{"formula": "Fe₃Si", "sg": "Fm-3m", "xc": "PBEsol", "net magnetic moment [μB per atom]": 1.20, "lab value": "saturation moment per atom 1.2 μB (DO3, extrapolated to 0 K)"}
{"formula": "RbAgSiH₆", "sg": "P312", "xc": "r2SCAN", "remark": "without LO-TO splitting", "highest zone-center phonon frequency [cm⁻¹]": 1769}
{"formula": "W₂CrMn", "sg": "Fm-3m", "case": "using the V₂CrMn cell parameters", "xc": "PBEsol", "bulk modulus [GPa]": 504}
{"formula": "Hg₃PdGa₂Al₃", "sg": "P-62m", "xc": "HSE06", "lowest optical phonon at the zone centre (negative if imaginary) [cm⁻¹]": 34.67}
{"formula": "Sc₃VHf₃N₈", "sg": "R-3m", "xc": "MACE-MPA-0 (machine-learned potential)", "lowest optical phonon at the zone centre (negative if imaginary) [cm⁻¹]": 81.23}
{"formula": "CaCo₃CuB", "sg": "P6/mmm", "case": "(0001) plane strained biaxially by +1.5%", "xc": "rMS-RPBEl", "net magnetic moment [μB per atom]": 0.46}
{"formula": "KNaLiCu3P2", "sg": "R3m", "xc": "PBEsol", "volume [Å³ per atom]": 18.2}
{"formula": "Sn₃ZrO", "sg": "Pm-3m", "xc": "vdW-DF2", "volume [Å³ per atom]": 23.9}
{"formula": "Pd₂AgSn", "sg": "P4/mmm", "xc": "PBEsol", "density of states within about 0.2 eV of the Fermi level [states/eV per atom]": 0.553, "mean Fermi velocity [10⁵ m/s]": 5.146, "shear modulus (Hill average) [GPa]": 39.94, "Young's modulus (Hill average) [GPa]": 110.2, "elastic constant C11 [GPa]": 199.7, "elastic constant C12 [GPa]": 107.3}
{"formula": "TiRhCu", "sg": "Cmcm", "xc": "PBEsol", "formation energy [eV per atom]": -0.49}
{"formula": "CoSnCl6", "sg": "R-3", "xc": "evGW0@r2SCAN", "calculated band gap [eV]": 2.92}
{"formula": "GeS₂", "sg": "P4₂/nmc", "case": "uniaxial [001] strain of +2%", "xc": "r2SCAN+D3(BJ)", "energy relative to the unstrained cell [meV/atom]": 0.659, "uniaxial stress, positive in tension [GPa]": 0.459}
{"formula": "Hf₃C₂Sb", "sg": "P6₃/mmc", "xc": "LDA", "density of states within about 0.4 eV of the Fermi level [states/eV per atom]": 0.327}
{"formula": "BeMn₃Te₄", "sg": "P-4m2", "case": "uniaxial [110] strain of +1.5%", "xc": "PBEsol", "volume [Å³ per atom]": 27.5}
{"formula": "RbVN₂", "sg": "Fd-3m", "xc": "PBEsol", "remark": "doubtful", "hole mass (harmonic mean over directions) [m_e]": 0.252}
{"formula": "Mg2CoZn3", "sg": "R-3m", "xc": "HSE06", "volume [Å³ per atom]": 15.2}
{"formula": "Cd₄SeTe₃", "sg": "P3m1", "xc": "HSE06", "formation energy [eV per atom]": -0.61}
{"formula": "C6H3F3", "sg": "C2/c", "case": "at 2 GPa", "xc": "PET-MAD-S 1.6+D3(BJ) (machine-learned potential)", "volume [Å³ per atom]": 9.4, "lab value": "C6H3F3 (C2/c) at ambient pressure: volume 11.65 Å³/atom (233 K, diffraction)"}
{"formula": "Pd₃Se₄", "sg": "Fd-3m", "xc": "PET-OMat-S (machine-learned potential)", "remark": "without LO-TO splitting", "highest zone-center phonon frequency [cm⁻¹]": 222}
{"formula": "cubic Laves phase ZrW₂", "xc": "PBEsol", "bulk modulus [GPa]": 228}
{"formula": "TiMoCo₆", "sg": "P-6m2", "case": "(0001)-plane biaxial strain: -3%, cell clamped out of plane", "xc": "r2SCAN", "mean distance to the nearest neighbour [Å]": 2.377, "shortest distance from Mo to its first shell of neighbours [Å]": 2.444, "longest distance from Mo to its first shell of neighbours [Å]": 2.497}
{"formula": "MoSn₃S₄Se₄", "sg": "P3m1", "xc": "r2SCAN+rVV10", "formation energy [eV per atom]": -0.45}
{"formula": "rhombohedral BiFeO3", "sg": "R3c", "case": "+5.4% shear strain between [1-100] and [11-20]", "xc": "r2SCAN", "largest spin moment on one atom [μB]": 3.876, "energy relative to the unstrained cell [meV/atom]": 5.799, "shear stress [GPa]": 2.771, "lab value": "unstrained BiFeO3 (perovskite, R3c): ordered moment 3.7 μB (for Fe, neutron diffraction)"}
{"formula": "Cd₅HgS₃Te₃", "sg": "Cm", "case": "(001) plane strained biaxially by -1.6%", "xc": "PBEsol", "volume [Å³ per atom]": 28.9}